DFT results

## In2GaAl3N6 [P3m1, No. 156], at 10 GPa
r2SCAN meta-GGA results
atomic volume: 11.6 A^3/atom

## CaB6 [Pm-3m, No. 221]
PBEsol+SOC results
atomic volume: 10.0 A^3/atom
experiment: volume 10.17 Å³/atom (diffraction)

## Sc2Cr4Si5 [Ibam]
DFT (PBE) results
atomic volume: 13.6 A^3/atom

## PbBi2TiO6 [Pmm2, No. 25]
DFT (PBEsol) results
atomic volume: 16.9 A^3/atom

## Ti4NbN5 [I4/m]
r2SCAN meta-GGA results
atomic volume: 9.8 A^3/atom

## CeLaZn4 [Imm2, No. 44], -0.75% biaxial strain in the (001) plane
DFT (PBEsol) results
atomic volume: 20.4 A^3/atom

## ZrVSe4 [Pc, No. 7], -3.6% biaxial strain in the (001) plane
SevenNet-0 (machine-learned potential) results
atomic volume: 21.1 A^3/atom

## MgZn3Se2Te2 [P3m1, No. 156]
PET-OMat-S (machine-learned potential) results
atomic volume: 27.6 A^3/atom

## GaInN2 [R-3m, No. 166]
PET-OMAD-S (machine-learned potential) results
atomic volume: 11.0 A^3/atom

## α-MnS, -2.4% biaxial strain in the (001) plane
MACE-MPA-0 (machine-learned potential) results
remark: not the ground state
atomic volume: 16.2 A^3/atom
experiment: unstrained MnS (Fm-3m): volume 17.82 Å³/atom (diffraction)

## Cd5HgTe6 [C2/m, No. 12], at 2 GPa
PET-MAD-S 1.6 (machine-learned potential) results
atomic volume: 27.7 A^3/atom

## Ag6InSn [P4/mmm, No. 123], +2% biaxial strain in the (100) plane
DFT (PBE) results
atomic volume: 19.4 A^3/atom

## Mn2Co2N [P4/mmm]
PET-OMat-S (machine-learned potential) results
atomic volume: 10.7 A^3/atom

## W3MoS4Se4 [Pmm2, No. 25]
PBE+D3(BJ) results
atomic volume: 18.6 A^3/atom

## InCuPtSn [F-43m]
SevenNet-l3i5 (machine-learned potential) results
atomic volume: 18.4 A^3/atom

## HgZn3SeTe3 [P3m1, No. 156], at 3 GPa
DFT (PBEsol) results
atomic volume: 26.6 A^3/atom

## η-Hf3N2, +1% biaxial strain in the (0001) plane
r2SCAN meta-GGA results
atomic volume: 14.0 A^3/atom

## Ni2AlAs [Pmc21, No. 26]
DFT (PBE) results
atomic volume: 13.6 A^3/atom

## MgSnGe2N4 [Cm, No. 8]
PET-MAD-S 1.6 (machine-learned potential) results
atomic volume: 13.3 A^3/atom

## B2NP [R3m, No. 160], +1.5% biaxial strain in the (0001) plane
PET-OMAD-S (machine-learned potential) results
atomic volume: 8.9 A^3/atom

## HfZrNb2Se8 [Pmm2, No. 25], at 7.5 GPa
PET-MAD-S 1.6 (machine-learned potential) results
atomic volume: 21.5 A^3/atom

## CsCuBr3 [C2221, No. 20], -1.5% biaxial strain in the (010) plane
PET-OMAD-S (machine-learned potential) results
atomic volume: 28.7 A^3/atom
experiment: unstrained CsCuBr3 (C2221): volume 30.98 Å³/atom (diffraction)

## Mg2GaVP4 [I-4, No. 82], -1% biaxial strain in the (100) plane
optB88-vdW results
atomic volume: 22.6 A^3/atom

## CaMgS2 [R-3m, No. 166]
PW91 results
atomic volume: 20.5 A^3/atom

## In8P7As [Cm, No. 8]
r2SCAN meta-GGA results
atomic volume: 26.1 A^3/atom

## Au3AgIn [P3m1, No. 156], -1% biaxial strain in the (0001) plane
PBE+D3 results
atomic volume: 20.2 A^3/atom

## CaSrZr2O6 [P4/mmm, No. 123]
DFT (PBEsol) results
atomic volume: 13.9 A^3/atom

## BaSrPb2O6 [Pmma], Pmma order with 67% unlike pairs
r2SCAN meta-GGA results
atomic volume: 15.4 A^3/atom

## Zr3CN [R3c, No. 161]
PET-OMat-S (machine-learned potential) results
atomic volume: 15.0 A^3/atom

## Al4Sb3As [P-43m, No. 215]
r2SCAN meta-GGA results
atomic volume: 27.8 A^3/atom

## MgZn4O5 [Cm, No. 8], -2.4% biaxial strain in the (100) plane
MACE-MPA-0 (machine-learned potential) results
atomic volume: 12.1 A^3/atom

## zinc blende CuBr
PBE+D3(BJ) results
atomic volume: 22.8 A^3/atom
experiment: volume 23.03 Å³/atom (diffraction)